First-principles data

| Formula | Space group | Case | Method | Remark | Highest zone-center phonon frequency [cm⁻¹] | observed |
|---|---|---|---|---|---|---|
| C5Si7 | P3m1 | - | MACE-MPA-0 (machine-learned potential) | without LO-TO splitting | 716 | - |
| MoCrTe₆ (molybdenum chromium telluride) | No. 225 | - | PET-OMat-S (machine-learned potential) | without LO-TO splitting | 165 | - |
| HgZnS₂ (mercury zinc sulfide) | No. 186 | - | vdW-DF2 | without LO-TO splitting | 297 | - |
| GaAlN2 | Pmc21 | - | GGA-PBE | without LO-TO splitting | 698 | - |
| L12 Pt3Zn | Pm-3m | - | GGA-PBEsol | without LO-TO splitting | 198 | - |
| As4OSe4Te | Cm | - | MACE-MPA-0+D3(BJ) (machine-learned potential) | without LO-TO splitting | 561 | - |
| SnSi5Ge6 | C2 | -1% biaxial strain in the (010) plane | GGA-PBEsol | without LO-TO splitting | 407 | - |
| MgS₂Te₂Zn₃ | No. 156 | - | PET-OMAD-S (machine-learned potential) | without LO-TO splitting | 343 | - |
| CSnTeZn | No. 24 | - | PET-OMat-S (machine-learned potential) | without LO-TO splitting | 528 | - |
| CdSSeZn | No. 156 | - | GGA-PBE | without LO-TO splitting | 280 | - |
| rutile O₂Sn | No. 136 | - | BLYP | without LO-TO splitting | 667 | highest zone-centre phonon 779.2 cm⁻¹ (rutile, powder, Raman) |
| SSeZn₂ | No. 156 | - | Stillinger-Weber (force field) | without LO-TO splitting | 458 | - |